First-principles data

When Zr2Al3 in Fdd2 is calculated with r²SCAN+rVV10, the calculated band gap E_g is 0.00 eV.
When rock salt ThGe is calculated with PBEsol, the calculated band gap E_g is 0.00 eV.
We ran HSE06 on SrGd₂BeO₅ in Pnma, no. 62 and found that its calculated band gap E_g is 4.75 eV.
We ran r2SCAN on Pt₅InGe in P4/mmm, no. 123 and found that its calculated band gap E_g is 0.00 eV.
When PdAs2O6 in P-31m is calculated with HSE06, the calculated band gap E_g is 3.50 eV.
When orthorhombic β-lithium aluminum oxide is calculated with HSE06, the calculated band gap E_g is 6.89 eV.
We ran HSE06 on MgGaO(BO₃) in Pnma, no. 62 and found that its calculated band gap E_g is 5.35 eV.
When scheelite calcium tungstate is calculated with DD-r²SCANH with spin-orbit coupling, the calculated band gap E_g is 6.95 eV.
When Ga₁₅Mo₈SbO₄₈ in Fmm2, no. 42 is calculated with r²SCANh, the calculated band gap E_g is 0.74 eV.
We ran HSE06 on Ba₄Ti₃O₁₀ in Cmce, no. 64 and found that its calculated band gap E_g is 4.18 eV.
We ran HSE06 on Sn5O6 in P21/c and found that its calculated band gap E_g is 2.16 eV.
We ran r²SCANh on Au₈Sc₇AlS₁₆ in R-3m, no. 166 (NSP calculation) and found that its calculated band gap E_g is 1.79 eV.
When Sc₅PS₄ in Immm, no. 71 is calculated with r²SCAN+rVV10, the calculated band gap E_g is 0.00 eV.
When Ca₄Mg₃H₁₄ in P-62m, no. 189 is calculated with DD-RSH-CAM, the calculated band gap E_g is 5.30 eV.
When cryolite-type K₃ErF₆ in P2₁/c, no. 14 is calculated with DD-r²SCANH (remark: 4f levels left out), the calculated band gap E_g is 12.66 eV.
When TlCa₁₂Bi₇Ge₁₂O₄₈ in R-3, no. 148 is calculated with r²SCANh, the calculated band gap E_g is 3.17 eV.
We ran HSE06 on ScSb₅ in P2₁/m, no. 11 and found that its calculated band gap E_g is 0.00 eV.
When B2 PdCu in Pm-3m is calculated with r2SCAN, the calculated band gap E_g is 0.00 eV. As measured, it has a band gap of 0 eV (metallic, no gap).
When MgZn3O4 in Cm is calculated with HSE06, the calculated band gap E_g is 3.06 eV. In the lab, MgZn3O4 (alloy, P63mc) shows a band gap of 3.83 eV (film, optical absorption).
We ran r²SCANh on Sc₂InS₄ in Fd-3m, no. 227 and found that its calculated band gap E_g is 0.00 eV.
When BiSnO₂Cl in I4mm, no. 107 is calculated with HSE06, the calculated band gap E_g is 2.46 eV.
When beta-mercury peroxide is calculated with HSE06, the calculated band gap E_g is 1.95 eV.
We ran r2SCAN on Ga₄C₃ in R-3m, no. 166 (NSP calculation) and found that its calculated band gap E_g is 0.52 eV.
When LiSrAlF6 in P-31c is calculated with HSE06, the calculated band gap E_g is 9.75 eV. Experimentally, LiSrAlF6 (P-31c) has an optical gap of 10.4 eV (optical absorption edge).